DFT results

With HSEsol, we obtain for Cu24BiAs7S32 (P-42m) a computed electronic band gap of 0.5 eV.

Calculations on BiTlCs2Se3 (P-1) with r²SCAN+rVV10 yield a G of 5 GPa and an elastic modulus of 13 GPa.

With r²SCAN, we obtain for TiAl2O5 (Amm2) a K_0 of 211 GPa.

With r²SCAN+rVV10, we obtain for CaThTe2 (P4/mmm) a net magnetic moment μ of 0.0 μB/atom.

Calculations on N2H8ThW6S20Br14 (R-3) with HSE06+D3 yield an E_form of -0.6 eV atom⁻¹.

With r²SCAN+rVV10, we obtain for ordered RhIn0.8Al0.2 (C2/m) a volume per atom of 16 Å³/atom.

Calculations on a (001) slab of Ir2Rh5Ta4Hf2Sb7 (C2) with r²SCAN (remark: may be polar) yield an E_surf of 1.5 J/m^2.

With LDA against the same mixture, we obtain for ErRu3Si2 (Imma) (compare: mixture) a LDA decomposition energy (compound minus competing-phase mixture) of 93 meV/atom.

Calculations on C15 Ni2La with r²SCAN yield a K_0 of 110 GPa.

Calculations on Hf3BiSe (P4/nmm) with rev-vdW-DF2 yield a volume per atom of 23 Å³/atom.

Calculations on CrNi23Sn8 (Amm2) with r²SCAN yield a net magnetic moment μ of 0.0 μB/atom.

With r²SCAN+rVV10, we obtain for ordered CsGa0.5Al0.5Te2 (I-42m) a K_0 of 21 GPa.

With r²SCAN, we obtain for MoSi2N4 (P63/mmc) a ρ of 4.73 g/cc and a crystal binding energy relative to isolated atoms of 5.97 eV atom⁻¹.

Calculations on Th2S3-type Ti2O3 (Pnma) with r²SCAN+U yield a volume per atom of 9 Å³/atom. Measurements on Ti2O3 (R-3c) find a volume of 10.44 Å³/atom (diffraction).

Calculations on Tc2W2O13 (P-1) with r²SCAN+rVV10 yield a net magnetic moment μ of 0.0 μB/atom.

With r²SCAN, we obtain for NbTa2Ti2CoO12 (Cmm2) an E_form of -2.9 eV atom⁻¹.